DFT results

[r2SCAN meta-GGA] aluminum orthophosphate (space group I-4), under -1% of biaxial strain in the (001) plane: theoretical largest energy gap near the Fermi level = 6.461 eV, theoretical E_LUMO − E_HOMO = 6.461 eV; vs experimental value: unstrained AlPO4 (phase not stated): optical gap = 8.1 eV
[r2SCAN+rVV10] carbon (space group R-3m), 2D sheet, 3 layers (remark: doubtful): electron work function = 4.33 eV; vs experimental value: C (P63/mmc): work function = 4.8 eV (film, 7 layers, Kelvin probe force microscopy in ultra-high vacuum)
[DFT (PBEsol)] Hf2TiS6, neutral antisite Hf on the Ti sublattice in a sheet, 36-atom cell: theoretical largest energy gap near the Fermi level = 0.649 eV, theoretical E_LUMO − E_HOMO = 0.649 eV
[DFT (PBE)] Sc5AlN6 (space group C2/m), (100) surface, 14.1 Å film: specific surface energy = 2.58 J/m^2
[PBE0] NbMoReS6 (space group Cm): theoretical E_gap = 1.66 eV
[PBE+D3(BJ)] ReMoS2Se2 (space group C2/m), 2D sheet, 2 layers: mean nearest-neighbor separation = 2.428 Å, thickness excluding van der Waals radii = 9.670 Å, average interlayer spacing = 6.327 Å
[PET-OMAD-S (machine-learned potential)] Al10As2Sb5P3 (space group Pm): atomic volume = 24.9 Å³ per atom
[PW91] MgLa6Pb (space group P1): atomic volume = 34.2 Å³ per atom
[PBE+D3(BJ)] Mg2Sn3O8 (100) (space group C2/m), 9.9 Å film: valence band maximum below the vacuum level = 6.57 eV
[MACE-MPA-0 (machine-learned potential)] CaBe2As2 (space group P-3m1), neutral Ca interstitial, 45-atom cell, from the pure elements: E_form = 0.91 eV
[PBEsol+D3(BJ)] BiSbSeTe2 (space group R3m) (remark: without LO-TO splitting): highest Γ-point phonon frequency = 179 cm-1
[DFT (PBEsol)] Pt3Al (space group P4/mbm), substitutional Sn on the Al site, 12.5% Sn: lattice parameter a = 5.489 Å, c-axis length = 7.825 Å, avg. dopant–NN distance (10 neighbors) = 2.780 Å, volumetric strain based on volume per atom = 1.289 %
[DFT (PBEsol)] HfTi2N3 (10-10) (space group P-3m1), 7.9 Å film: mean nearest-neighbor separation = 2.018 Å, height difference between the highest and lowest nuclei in the film = 6.753 Å, shortest interatomic distance d_min = 1.942 Å
[PET-OMAD-S (machine-learned potential)] InPbTe2 (11-20) (space group R-3m), 6.8 Å film: specific surface energy = 0.41 J/m^2
[HSEsol] SnPtS2Se2, 2D sheet: valence band maximum below the vacuum level = 6.05 eV
[SevenNet-0 (machine-learned potential)] monoclinic HfO2 (space group P21/c), (010) surface, 7.8 Å film: specific surface energy = 2.31 J/m^2
[r2SCAN+D3(BJ)] Li6Cl4IBr (space group Cmmm): atomic volume = 18.9 Å³ per atom
[DFT (PBE)] germanium(II) sulfide, 2D sheet: electron affinity (EA) = 3.34 eV
[DFT (PBEsol)] VNbO4 (space group I-4m2): electronic DOS in a window of about ±0.2 eV centered on the Fermi energy = 0.575 states/eV per atom, spin polarisation near the Fermi level = 89.73 %, highest spin magnetic moment among all atomic sites = 1.647 Bohr magnetons
[LAK] Pt (space group Fm-3m): atomic volume = 16.0 Å³ per atom; vs experimental value: volume = 15.09 Å³/atom (diffraction)
[PBE0@PBE] AgCl, (001) film, about 11 Å thick, with Na for the outermost Ag: valence band maximum below the vacuum level = 6.17 eV
[DFT (PBEsol)] ordered Si0.5Ge0.5O2 (space group C2221): average electron effective mass = 0.52 mₑ
[DFT (PBEsol)] SrPbCl4 (11-20) (space group R-3m), 10.0 Å film: valence band maximum below the vacuum level = 6.86 eV
[r2SCAN+rVV10] boron nitride (space group P-6m2), 2D sheet, 5 layers: mean nearest-neighbor separation = 1.444 Å, thickness excluding van der Waals radii = 13.07 Å, average interlayer spacing = 3.266 Å
[DFT (PBE)] PbSnSTe (space group R3m): theoretical E_gap = 0.15 eV
[DFT-LDA] Hf4C3N (space group Pm-3m): density = 13.46 g/cc, mean nearest-neighbor separation = 2.275 Å, lattice parameter a = 4.551 Å, average distance d_avg from N to the 6 nearest atoms = 2.275 Å, average distance d_avg from C to the 6 nearest atoms = 2.275 Å
[vdW-DF-cx] ordered MoSe1.5Te0.5 (space group P3m1), neutral Mo monovacancy (next to 3 Se and 3 Te), 24-atom cell, from the pure elements (remark: doubtful: it includes the strain energy of another functional's geometry): E_form = 3.65 eV
[DFT (PBE)] AlN, (10-10) film, about 14 Å thick: electron affinity (EA) = 2.95 eV
[DFT (PBE)] NbSe2, neutral Se vacancy in a sheet, 36-atom cell: electron work function = 5.38 eV
[AM05] NbSi3C4 (space group P3m1), neutral C monovacancy (site 2 of 4), 32-atom cell, from the pure elements (remark: doubtful: it includes the strain energy of another functional's geometry): E_form = 1.63 eV
[DFT (PBEsol)] ordered In0.5Ga0.5Sb (space group Cm), substitutional Al on the Ga site (6-fold site), 1 in 8: electronic DOS in a window of about ±0.4 eV centered on the Fermi energy = 0.386 states/eV per atom
[r2SCAN meta-GGA] Li2SiO3 (space group Cmc21), neutral O vacancy (2-fold site), 36-atom cell: average outward relaxation of the first-neighbor shell around the defect = -0.197 Å, maximum change in position of a host atom = 0.271 Å